Q: What does DFT-PBEsol give for Fe2 Mn1 Ti3 [P4/mmm] (remark: doubtful)?
A: The density of states within about 0.2 eV of the Fermi level is 0.584 states/eV per atom and the largest spin moment on one atom is 0.456 μB.

Measurements on CrB2 (P6/mmm) find an ordered moment of 0.5 μB (hexagonal C32 (AlB2-type), single crystal, for Cr, neutron scattering).
Q: What does BEEF-vdW give for AlB2-type chromium diboride [P6/mmm]?
A: The density of states within about 0.2 eV of the Fermi level is 0.710 states/eV per atom, the mean Fermi velocity is 2.995 10⁵ m/s, the spin polarisation near the Fermi level is 43.03 % and the largest spin moment on one atom is 1.315 μB.

Q: What does AM05 give for PbZnSSe [R-3m]?
A: The density of states within about 0.2 eV of the Fermi level is 0.021 states/eV per atom.

Task: estimate the DFT-PBEsol result for Al3 Fe2 Pt1 [P4/mmm] ([100] axis strained uniaxially by -1%).
Answer: density of states within about 0.2 eV of the Fermi level 0.720 states/eV per atom, spin polarisation near the Fermi level -41.42 %, largest spin moment on one atom 0.280 μB, energy relative to the unstrained cell 0.381 meV/atom and uniaxial stress, positive in tension -1.084 GPa

Q: What does DFT-PBEsol give for YIn2Ga2Sb5 [Immm]?
A: The density of states within about 0.2 eV of the Fermi level is 0.639 states/eV per atom.

Task: estimate the HISS result for Co1 Pd4 Ru1 Si3 [Amm2].
Answer: density of states within about 0.2 eV of the Fermi level 0.338 states/eV per atom

Q: What does mTASK give for KNaZnCdBiSb [P3m1]?
A: The density of states within about 0.2 eV of the Fermi level is 0.038 states/eV per atom.

Q: What does DFT-r2SCAN give for Mo1 N4 Ti2 Zr1 [R3m] (-1.5% isotropic strain within the (0001) plane) (remark: doubtful: the average over energy may be far from the value at the Fermi level itself, and can even change the other way)?
A: The density of states within about 0.2 eV of the Fermi level is 0.431 states/eV per atom.

Q: What does MS-PBEl give for Au4Ga3Bi3 [P3m1] (-1% biaxial strain in the (0001) plane)?
A: The density of states within about 0.2 eV of the Fermi level is 0.421 states/eV per atom.

Q: What does DFT-HSE06 give for B4 Cr2 In1 Ta1 [Pmmm]?
A: The density of states within about 0.2 eV of the Fermi level is 0.294 states/eV per atom.

Task: estimate the PBEsol+SOC result for Ca1 Si1 Zn1 [P-6m2].
Answer: density of states within about 0.2 eV of the Fermi level 0.428 states/eV per atom

Task: estimate the TM result for B2 C1 Rh2 Y1 [I4/mmm].
Answer: density of states within about 0.2 eV of the Fermi level 0.335 states/eV per atom